Calculated properties

[r2SCAN meta-GGA] WC-type NbN: volume per atom = 10.9 A^3/atom [experiment: volume = 10.44 Å³/atom (diffraction)]
[rSCAN] In2GaP3 (space group I-4m2) (remark: doubtful: it includes the strain energy of another functional's geometry): formation enthalpy = -0.40 eV/atom
[r2SCAN meta-GGA] monoclinic CrKP2O7 (space group C2) (remark: doubtful: it includes the strain energy of another functional's geometry): formation enthalpy = -2.46 eV/atom
[GGA-PBEsol] trigonal LuYO3 (space group P3m1): calculated density = 8.148 g/cm3, mean nearest-neighbor separation = 2.223 Å, unit cell dimension a = 3.583 Å, lattice parameter c = 5.717 Å, avg. NN distance at the Y site (7 neighbors) = 2.338 Å
[r2SCAN meta-GGA] trigonal Al3AsSb2 (space group P3m1): formation enthalpy = -0.34 eV/atom
[r2SCAN meta-GGA] monoclinic RhRu3Mo2W2 (space group Pm), -3.6% axial strain in the [100] direction: average DOS within approximately ±0.2 eV of the Fermi level = 0.770 states/eV per atom, E_strained − E_unstrained = 19.39 meV per atom, σ (uniaxial, tension positive) = -10.67 GPa
[PBEsol+D3] rhombohedral Mg2Ge2N3Cl3 (space group R3), at the lattice parameters of Cd2Ge2N3Cl3: calculated direct band gap = 1.322 eV
[r2SCAN+rVV10] cubic perovskite CaCsCl3 (space group Pm-3m), +1.5% isotropic strain within the (110) plane: minimum optical phonon frequency ω_min at the Γ point (imaginary modes negative) = 47.17 cm⁻¹
[rev-vdW-DF2] monoclinic SiBr3 (space group C2/m), +2.25% shear, axes [100] and [010]: calculated direct band gap = 3.822 eV
[DFT-LDA] rhombohedral Al2BiLaO6 (space group R32) (remark: doubtful: it includes the strain energy of another functional's geometry): formation enthalpy = -3.15 eV/atom
[r2SCAN meta-GGA] rhombohedral Ir3La (space group R-3m), under an applied pressure of 8 GPa: average DOS within approximately ±0.4 eV of the Fermi level = 0.812 states/eV per atom
[SevenNet-0 (machine-learned potential)] tetragonal Ti2CN (space group P4/mmm), under an applied pressure of 2 GPa: volume per atom = 9.8 A^3/atom
[GGA-PBEsol] orthorhombic TiHfSrBaO6 (space group Pmmm), +1.5% axial strain in the [001] direction: calculated direct band gap = 2.332 eV
[GGA-PBEsol] trigonal NiCd2MgO4 (space group P3m1): total magnetic moment per atom = 0.26 μ_B/atom
[PET-OMat-S (machine-learned potential)] GaAl2N2As (space group P3m1): minimum optical phonon frequency ω_min at the Γ point (imaginary modes negative) = 90.83 cm⁻¹
[r2SCAN meta-GGA] Ti (space group P6/mmm), +1% uniaxial strain along [11-20]: volume per atom = 17.1 A^3/atom [experiment: unstrained Ti (P63/mmc): volume = 17.66 Å³/atom (diffraction)]
[RPBE] trigonal GaAlAs2 (space group P3m1) (remark: without LO-TO splitting): highest optical phonon frequency at Γ = 337 cm⁻¹
[SevenNet-0 (machine-learned potential)] tetragonal NbAs (space group I41md): minimum optical phonon frequency ω_min at the Γ point (imaginary modes negative) = 107.3 cm⁻¹
[GGA-PBEsol] CdI2, 2D form, under an in-plane biaxial strain of +2%: calculated band gap = 2.52 eV
[r2SCAN meta-GGA] CoNi4Si10 (space group I4/m), -1% biaxial strain in the (001) plane: unit cell dimension a = 8.369 Å, lattice parameter c = 5.425 Å, calculated density = 5.022 g/cm3, mean nearest-neighbor separation = 2.300 Å, shortest center-to-vertex distance in the Co coordination polyhedron = 2.297 Å, longest Co bond length in the first coordination shell = 2.297 Å
[GGA-PBE] tetragonal HfGeO4 (space group P-4m2), at the lattice parameters of HfTiO4: calculated direct band gap = 0.823 eV
[PBE+U] cubic NbFePb2O6 (space group Fm-3m): total magnetic moment per atom = 0.00 μ_B/atom
[GGA-PBE] monoclinic Zr3HfO8 (space group C2/m): unit cell dimension a = 11.98 Å, lattice parameter b = 3.611 Å, lattice parameter c = 6.254 Å, calculated density = 7.234 g/cm3, mean nearest-neighbor separation = 2.203 Å, ∠(a, c) of the conventional cell = 100.0 degrees
[r2SCAN+D3(BJ)] InTe (space group P63/mmc), on the lattice of InSe: mean nearest-neighbor separation = 2.716 Å, avg. NN distance at the Te site (3 neighbors) = 2.755 Å